{"compound": "NbLiO₂F₂", "space_group": "P2₁", "method": "r²SCANh", "calculated energy gap [eV]": 4.55}
{"compound": "CuGe₂SbTe₄", "space_group": "R3m", "method": "HSE06", "calculated energy gap [eV]": 0.55}
{"compound": "CdHgMg₂S₄", "space_group": "Pmm2", "method": "HSE06", "calculated energy gap [eV]": 2.53}
{"compound": "Bi₅Mg₁₄Sm₅", "space_group": "P4/mmm", "method": "r2SCAN", "remark": "4f levels left out", "calculated energy gap [eV]": 0.00}
{"compound": "CaSc₂O₄ (calcium scandium oxide)", "space_group": "Pnma", "method": "TASK", "calculated energy gap [eV]": 4.80}
{"compound": "stannite HgCu₂GeS₄", "experiment": "HgCu2GeS4 (high-temperature orthorhombic, Pmn21): band gap 1.6 eV", "method": "HSE06", "calculated energy gap [eV]": 1.09}
{"compound": "TaKTe₃", "space_group": "Pnma", "method": "r2SCAN", "calculated energy gap [eV]": 0.00}
{"compound": "RuMgScSb", "space_group": "F4̄3m", "method": "r2SCAN", "calculated energy gap [eV]": 0.44}
{"compound": "rock-salt MgS", "space_group": "Fm-3m", "method": "evGW0", "calculated energy gap [eV]": 4.94}
{"compound": "Tm₆SeO₁₂", "space_group": "R3̄", "method": "HSE06", "remark": "4f levels left out", "calculated energy gap [eV]": 4.16}
{"compound": "Be₃₈Pt₉HfLu₂Li₄", "space_group": "P3m1", "method": "r2SCAN", "calculated energy gap [eV]": 0.00}
{"compound": "WBa₂O₅", "space_group": "P4mm", "experiment": "WBa2O5 (Pnma): band gap 3.9 eV (powder, UV-vis diffuse reflectance)", "method": "DD-RSH-CAM with spin-orbit coupling", "calculated energy gap [eV]": 6.10}
{"compound": "In₂Ag₂Te₃Se", "space_group": "C2", "method": "HSE06", "calculated energy gap [eV]": 0.92}
{"compound": "ZnAs2", "space_group": "I4122", "experiment": "ZnAs2 (P21/c): band gap 0.92 eV", "method": "HSE06", "calculated energy gap [eV]": 1.01}
{"compound": "CdAlSiAs3", "space_group": "Cc", "method": "HSEsol", "calculated energy gap [eV]": 1.85}
{"compound": "wurtzite MgO", "space_group": "P63mc", "experiment": "MgO (Fm-3m): band gap 7.8 eV", "method": "r²SCAN0", "calculated energy gap [eV]": 6.41}
{"compound": "Bi₆CeO₁₂", "space_group": "P1", "method": "r²SCANh", "calculated energy gap [eV]": 2.28}
{"compound": "Al₂GeS", "space_group": "I4̄2d", "method": "HSE06", "calculated energy gap [eV]": 1.77}
{"compound": "Sn₇TiMg₈N₁₆", "space_group": "P1", "method": "HSE06", "calculated energy gap [eV]": 2.38}
{"compound": "Nb₃As₂Te", "space_group": "P6̄m2", "method": "r2SCAN", "calculated energy gap [eV]": 0.00}
{"compound": "2H-LiNbSe2", "space_group": "P63/mmc", "method": "HSE06", "calculated energy gap [eV]": 1.01}
{"compound": "Ga₄ZnHgO₈", "space_group": "F4̄3m", "method": "HSE06", "calculated energy gap [eV]": 2.88}
{"compound": "MnGeO₄", "space_group": "Pmn2₁", "method": "HSEsol", "calculated energy gap [eV]": 2.69}
{"compound": "Cu₃GeO₄", "space_group": "P2/m", "method": "r²SCANh", "calculated energy gap [eV]": 1.90}
{"compound": "(SF₃)(BF₄) (trifluorosulfonium tetrafluoroborate)", "space_group": "P2₁/m", "method": "HSE06+D3", "calculated energy gap [eV]": 7.55}
{"compound": "VBO₄", "space_group": "C222₁", "method": "r²SCAN+U", "calculated energy gap [eV]": 3.17}
{"compound": "vacancy-ordered double perovskite cesium hexabromotellurate", "experiment": "optical gap 2.2 eV (optical)", "method": "HSE06", "calculated energy gap [eV]": 2.51}
{"compound": "Sc2Ru3Si", "space_group": "P63/mmc", "method": "r2SCAN", "calculated energy gap [eV]": 0.00}
{"compound": "SnKAsTe", "space_group": "P4/mbm", "method": "HSE06", "calculated energy gap [eV]": 0.71}
{"compound": "Cs4B6Bi5Sb6", "space_group": "R3", "method": "HSE06", "calculated energy gap [eV]": 0.83}
{"compound": "normal spinel cobalt gallate", "experiment": "optical gap 3.55 eV (spinel, single crystal, pseudo-direct, optical absorption)", "method": "HSE06", "calculated energy gap [eV]": 3.57}
{"compound": "pyrite-type GeN₂", "method": "r2SCAN", "calculated energy gap [eV]": 2.97}